DFT results

IrCuSr3O6 (space group C2/c) / PET-OMat-S (machine-learned potential) / volume: 14 Å³/atom; vs expt.: volume = 13.74 Å³/atom (diffraction)
Ni5PdCo6 (space group Immm) / MACE-MPA-0 (machine-learned potential) / enthalpy of formation: 0.0 eV per atom
Hf5Si2N3 (space group R-3m) / DFT-PBEsol / theoretical band gap: 0.0 eV
Ti3Pt2NiGe3 (space group P3m1) / DFT-HSE06 / theoretical band gap: 1.2 eV
LaNbO4 (space group I41/amd) / DFT-HSE06 / volume: 16 Å³/atom; vs expt.: LaNbO4 (C2/c): volume = 13.95 Å³/atom (diffraction)
ordered Sn0.5Ge0.5S (space group R-3m) / PET-OMAD-S (machine-learned potential) / min. optical phonon freq. at Γ (imag. as negative): -64.46 cm⁻¹
AgNi5Se (space group P4/mmm) / DFT-PBEsol / volume: 12 Å³/atom
C4H10Se (space group P21) / DFT (LDA) / theoretical band gap: 3.8 eV
SnSi5C6 (space group R3), -2% [0001] uniaxial strain / DFT-r2SCAN / conduction-band effective mass: 0.38 m_0
Ba3Y2MoO9 (space group P-3m1) / DFT-HSE06 / enthalpy of formation: -3.0 eV per atom
Cr2ZrTiN4 (space group C2/m), spins up-up-down / DFT-PBEsol / ⟨dNN⟩: 2.055 Å
SnHfS2Te2 (space group P-3m1), (0001) biaxial strain, ε = -1% / DFT (LDA) / DOS near EF (about ±0.2 eV): 0.216 states/eV per atom
Nb2Pt3S6Se4 (space group P3m1) / rev-vdW-DF2 / DOS near EF (about ±0.4 eV): 0.339 states/eV per atom
RuTaSi (space group Pnma) / DFT-r2SCAN / DOS near EF (about ±0.4 eV): 0.563 states/eV per atom
Pt3ReY2Si4 (space group P-4m2) / SevenNet-0 (machine-learned potential) / bulk modulus B0: 164 GPa
tetragonal perovskite strontium stannate, at p = 3 GPa / HSE06+BSE / spectral reflectance at 589 nm: 11.41 % / n at 589 nm: 2.020